| crystal | symmetry | functional | theoretical E_g [eV] | experimental value |
|---|---|---|---|---|
| monoclinic Au2BaSe2 | C2/c | HSE | 2.34 | - |
| Ag2TiBr6 | P-31m | HSE | 1.69 | - |
| chalcopyrite MgSiAs2 | I-42d | HSEsol | 1.70 | optical gap = 1.83 eV (at an unstated temperature) |
| Ni3Mn2TiO8 | Cm | r²SCAN+U | 0.97 | - |